Computed values

r²SCAN+U run on hexagonal perovskite Ba3NiIr2O9 finished: net magnetic moment = 0.4 μB per atom
r²SCAN+U run on Ba2Cu2NiF12 in P-1 finished: net magnetic moment = 0.1 μB per atom
r²SCAN+rVV10 run on NaCeSe4 in P4/nbm finished: net magnetic moment = 0.2 μB per atom
r²SCAN+U run on Mn6TaO12 in R-3 finished: net magnetic moment = 1.2 μB per atom
r²SCAN+U run on Rb2NiPd2O6 in C2/m finished: net magnetic moment = 0.0 μB per atom
r²SCAN run on La2AlSi in Amm2 finished: net magnetic moment = 0.0 μB per atom
r²SCAN run on Na2Cu2TiSe4 in C2/m finished: net magnetic moment = 0.0 μB per atom
r²SCAN+rVV10 run on MnSb2S4 in C2/m finished: net magnetic moment = 0.0 μB per atom
r²SCAN run on Y5Mg4Al in P4/mmm finished: net magnetic moment = 0.1 μB per atom
r²SCAN run on Sc4AuGaC2 in P-6m2 finished: net magnetic moment = 0.0 μB per atom
r²SCAN+rVV10 run on TiVBi in I4/mmm finished: net magnetic moment = 0.0 μB per atom
r²SCAN+rVV10 run on CsTlPuSe3 in P21/m finished: net magnetic moment = 0.0 μB per atom
r²SCAN run on EuReO4 in Cmcm finished: net magnetic moment = 0.0 μB per atom
r²SCAN run on Mn4ZnGa3 in Pmmm finished: net magnetic moment = 0.0 μB per atom
r²SCAN run on CuCrTiS4 in Imma finished: net magnetic moment = 0.0 μB per atom
r²SCAN run on CoAuAl2 in P4/mmm finished: net magnetic moment = 0.0 μB per atom
r²SCAN run on BaEu2(PO4)2 in R-3m finished: net magnetic moment = 1.1 μB per atom
r²SCAN+rVV10 run on Cs2PbNp3S8 in R3m finished: net magnetic moment = 0.0 μB per atom
r²SCAN+rVV10 run on Cs4LaCe3Se8 in R-3m finished: net magnetic moment = 0.1 μB per atom
r²SCAN run on KCa3RhO6 in R-3c finished: net magnetic moment = 0.0 μB per atom
r²SCAN run on Cu3Pd3S8 in R-3m finished: net magnetic moment = 0.0 μB per atom
r²SCAN run on K2Cu3MgF12 in R-3m finished: net magnetic moment = 0.1 μB per atom
r²SCAN+rVV10 run on Ag2PbAuBr8 in P2/m finished: net magnetic moment = 0.1 μB per atom
r²SCAN run on Fe2MnAl in F-43m finished: net magnetic moment = 2.0 μB per atom [measured: Fe2MnAl (Fm-3m): saturation moment per atom = 0.295 μB (spontaneous magnetisation)]
r²SCAN run on Pu3V2N6 in I4/mmm finished: net magnetic moment = 0.5 μB per atom
r²SCAN run on YMg14Fe in Amm2 finished: net magnetic moment = 0.2 μB per atom
r²SCAN run on MnScInS4 in Imma finished: net magnetic moment = 0.0 μB per atom
r²SCAN+rVV10 run on PbNp2Br8 in C2/m finished: net magnetic moment = 0.7 μB per atom
r²SCAN run on Cs4Np3Si4O17 in C2/m finished: net magnetic moment = 0.0 μB per atom
r²SCAN run on FeCoGaAl in Pmmm finished: net magnetic moment = 0.2 μB per atom
r²SCAN run on CrRh2O6 in P-31m finished: net magnetic moment = 0.0 μB per atom
r²SCAN+rVV10 run on Ag3ReI2Br6 in C2/m finished: net magnetic moment = 0.2 μB per atom